Crystal & Symmetry & Case & Method & Remark & Result & experimental value \\
\hline
Cs3TaS2Se2 & Fmm2 & - & hybrid DFT (HSE06) & - & computed lowest direct bandgap 3.419 eV & - \\
ScSeF & C2/m & +0.75% biaxial strain in the (001) plane & HSE06+D3 & - & computed lowest direct bandgap 2.717 eV; strain energy 0.643 meV atom⁻¹; half-trace of the in-plane stress tensor (compression negative) 0.911 GPa & - \\
Zn4P2IBr & I-4 & - & HLE17 & - & computed lowest direct bandgap 2.610 eV & - \\
CsRbGeBr$_4$ & I4mm & +2% biaxial strain in the (110) plane & DFT (r2SCAN) & - & computed lowest direct bandgap 1.380 eV & - \\
HfSe2 & R-3m & at 2 GPa & MS-B86bl & - & computed lowest direct bandgap 1.520 eV & HfSe2 (1T, P-3m1) at ambient pressure: smallest direct gap = 2.02 eV (reflectivity) \\
Hf3SeS5 & R3 & - & r2SCAN+D3(BJ) & - & computed lowest direct bandgap 1.792 eV & Hf3SeS5 (alloy, P-3m1): band gap = 1.73 eV (300 K, optical absorption edge) \\
InS & R3m & -2.4% biaxial strain in the (0001) plane & rev-vdW-DF2 & - & computed lowest direct bandgap 1.000 eV & unstrained InS (β, orthorhombic): smallest direct gap = 2.58 eV \\
AgAlSe$_2$ & I-42d & on the lattice of AgAlS2 & B1WC & - & computed lowest direct bandgap 2.706 eV & unstrained AgAlSe2 (I-42d): band gap = 2.5 eV \\
MgZnHg$_4$Se$_4$Te$_2$ & Cm & at 4 GPa & PBE0 & - & computed lowest direct bandgap 1.577 eV & - \\
MgHg$_2$Zn$_3$S$_6$ & P3m1 & at 0.5 GPa & DD-RSH-CAM & - & computed lowest direct bandgap 2.358 eV & - \\
CsSrIrH$_6$ & F-43m & - & DD-r2SCANH & - & computed lowest direct bandgap 5.606 eV & - \\
Cs2Sn2O3 & R-3m & - & hybrid DFT (HSE06) & - & computed lowest direct bandgap 1.712 eV; directionally averaged hole effective mass (harmonic mean) 0.272 m_e & - \\
GaScIn$_2$N$_4$ & Cmmm & - & hybrid DFT (HSE06) & - & computed lowest direct bandgap 1.987 eV & - \\
Ba$_2$ZrHfO$_6$ & P4/mmm & - & DFT (PBEsol) & - & computed lowest direct bandgap 3.454 eV & - \\
Ti$_3$N$_4$ & I-43d & on the lattice of Zr3N4 & TASK & - & computed lowest direct bandgap 0.844 eV & - \\
GaB2As2Sb & P3m1 & - & hybrid DFT (HSE06) & - & computed lowest direct bandgap 1.002 eV; directionally averaged hole effective mass (harmonic mean) 0.194 m_e; Voigt–Reuss–Hill shear modulus 76.63 GPa; Young's modulus E in the Hill approximation 182.8 GPa; second-order elastic constant C$_{11}$ 204.7 GPa; second-order elastic constant C$_{12}$ 43.56 GPa & - \\
InAl6P7 & Imm2 & - & DFT (LDA) & - & computed lowest direct bandgap 1.230 eV & - \\
InGa3P2Sb2 & P-4m2 & - & mTASK & - & computed lowest direct bandgap 0.782 eV & - \\
Ga$_2$Al$_4$N$_3$As$_3$ & Pmm2 & - & hybrid DFT (HSE06) & doubtful & computed lowest direct bandgap 0.361 eV & - \\
BeZn$_3$Te$_4$ & P-43m & +1.5% biaxial strain in the (001) plane & r2SCAN+rVV10+SOC & - & computed lowest direct bandgap 1.884 eV & - \\
PdPbF$_6$ & R-3 & - & HSE12s+SOC & doubtful: it relaxed to a cell whose proportions differ from the given one's by over 8% & computed lowest direct bandgap 3.529 eV; directionally averaged hole effective mass (harmonic mean) 0.443 m_e; Voigt–Reuss–Hill shear modulus 9.11 GPa; Young's modulus E in the Hill approximation 16.76 GPa; second-order elastic constant C$_{11}$ 16.72 GPa; second-order elastic constant C$_{12}$ -9.34 GPa & - \\
BaCd$_2$O$_3$ & P-3m1 & - & hybrid DFT (HSE06) & - & computed lowest direct bandgap 2.152 eV & - \\
SrZnSi2N4 & I-4 & on the lattice of CaZnSi2N4 & DFT (r2SCAN) & - & computed lowest direct bandgap 2.883 eV & - \\
monoclinic Na2ZnGeS3Te & Cm & in the Ag2ZnGeS3Te lattice & hybrid DFT (HSE06) & - & computed lowest direct bandgap 2.088 eV & - \\
GaBP$_2$ & P3m1 & +0.8% biaxial strain in the (10-10) plane & DFT (r2SCAN) & - & computed lowest direct bandgap 1.278 eV & - \\
Zr$_2$Pt$_2$GaSb & I-42d & at 2 GPa & DFT (PBEsol) & - & computed lowest direct bandgap 1.111 eV & - \\
Ga$_2$AlSb$_3$ & I-4m2 & - & SCAN0 & - & computed lowest direct bandgap 1.564 eV & - \\
Ca$_2$SeF$_2$ & I4/mmm & - & DD-PBE0 & - & computed lowest direct bandgap 4.833 eV & - \\
Mg$_3$NSb & Pm-3m & at 4 GPa & PBEsol0 & - & computed lowest direct bandgap 2.209 eV & Mg3NSb (Pm-3m): smallest direct gap = 1.3 eV (film, 295 K, optical absorption onset) \\
Zr2TiHfO8 & C222 & - & GW (G0W0 from r2SCAN) & - & computed lowest direct bandgap 4.904 eV & - \\
Ba2Ca2SiGeSe8 & Pm & - & evGW0@r2SCAN & - & computed lowest direct bandgap 3.493 eV & - \\
ilmenite-type LiNbO3 & R-3 & - & hybrid DFT (HSE06) & - & computed lowest direct bandgap 5.505 eV & LiNbO3 (R3c): smallest direct gap = 4.12 eV (optical absorption) \\